{"compound": "SnS2", "space_group": "Fd-3m, no. 227", "method": "SevenNet-0 (machine-learned potential)", "volume [Å³ per atom]": 24.5}
{"compound": "ordered Cd0.5Hg0.5BeS2", "space_group": "P3m1, no. 156", "method": "PBE+D3", "volume [Å³ per atom]": 19.4}
{"compound": "Bi2YScO6", "space_group": "P3m1, no. 156", "method": "SevenNet-l3i5 (machine-learned potential)", "volume [Å³ per atom]": 14.2}
{"compound": "tetragonal K2SnCl6", "system": "(001)-plane biaxial strain: +3.6%", "experiment": "unstrained K2SnCl6 (P4/mnc): volume = 27.61 Å³/atom (diffraction)", "method": "PET-OMAD-S (machine-learned potential)", "volume [Å³ per atom]": 28.6}
{"compound": "AgCl", "space_group": "P63mc", "experiment": "AgCl (Fm-3m): volume = 21.33 Å³/atom (diffraction)", "method": "DFT-PBE", "volume [Å³ per atom]": 27.7}
{"compound": "BaMnPBi", "space_group": "I4/mmm, no. 139", "system": "-3% [001] uniaxial strain", "method": "DFT-PBE", "remark": "not the ground state", "volume [Å³ per atom]": 27.4}
{"compound": "PtOTe", "space_group": "P3m1, no. 156", "method": "r2SCAN+rVV10", "volume [Å³ per atom]": 16.5}
{"compound": "CdCu3SnSiO8", "space_group": "R3m, no. 160", "system": "(0001)-plane biaxial strain: -2%", "method": "DFT-PBEsol", "volume [Å³ per atom]": 11.0}
{"compound": "NbWS4", "space_group": "P-6m2, no. 187", "system": "(0001)-plane biaxial strain: +2%", "method": "GFN1-xTB (tight binding)", "volume [Å³ per atom]": 17.4}
{"compound": "AlInMnNi", "space_group": "P4/mmm", "system": "+3% biaxial strain in the (001) plane", "method": "DFT-PBEsol", "volume [Å³ per atom]": 14.2}
{"compound": "RuSe2", "space_group": "P42/mnm, no. 136", "experiment": "RuSe2 (Pa-3): volume = 17.42 Å³/atom (diffraction)", "method": "PET-MAD-S 1.6 (machine-learned potential)", "volume [Å³ per atom]": 20.3}
{"compound": "ordered Hf0.25Zr0.5Ti0.25O2", "space_group": "Cm, no. 8", "system": "-2.4% [100] uniaxial strain", "method": "DFT (r2SCAN)", "volume [Å³ per atom]": 13.4}